Simulation summary

With PBE0, we obtain for pyrite-type NiS2 [Pa-3] (remark: in its own antiferromagnetic order) a magnetic moment per atom of 0.00 Bohr magnetons per atom.
Calculations on Cr5B3 [I4/mcm] with optB88-vdW yield a magnetic moment per atom of 0.00 Bohr magnetons per atom.
With revPBE, we obtain for C40 NbSi2 [P6222] a magnetic moment per atom of 0.00 Bohr magnetons per atom.
Calculations on rhombohedral samarium with vdW-DF-cx (remark: 4f moments left out) yield a magnetic moment per atom of 0.00 Bohr magnetons per atom.
With AM05, we obtain for pyrite-type manganese ditelluride (remark: in its own antiferromagnetic order) a magnetic moment per atom of 0.00 Bohr magnetons per atom.
Calculations on PbFeO(BO3) [Pnma] with revTPSS (remark: in its own antiferromagnetic order) yield a magnetic moment per atom of 0.00 Bohr magnetons per atom.
Calculations on 1T-vanadium diselenide [P-3m1] with r2SCAN meta-GGA yield a magnetic moment per atom of 0.36 Bohr magnetons per atom.
As measured, Y3Fe5O12 (Ia-3d) has a saturation moment per atom of 0.248 μB (garnet, 0 K). With r²SCAN+U, we obtain for YIG (YIG) a magnetic moment per atom of 0.25 Bohr magnetons per atom.
With r²SCAN+D4, we obtain for BPt2 [P63/mmc] a magnetic moment per atom of 0.00 Bohr magnetons per atom.
With BEEF-vdW, we obtain for barium manganese fluoride [Cmc21] (remark: in its own antiferromagnetic order) a magnetic moment per atom of 0.00 Bohr magnetons per atom.
As measured, Fe2Sc (P63/mmc) has a net moment of 0.967 μB/atom (at 4.2 K, by magnetometry). Calculations on C14 Fe2Sc [P63/mmc] with HSE06+D3 yield a magnetic moment per atom of 1.32 Bohr magnetons per atom.
With revPBE, we obtain for Sr2CuO2Br2 [I4/mmm] (remark: it relaxed far from the starting structure) a magnetic moment per atom of 0.00 Bohr magnetons per atom.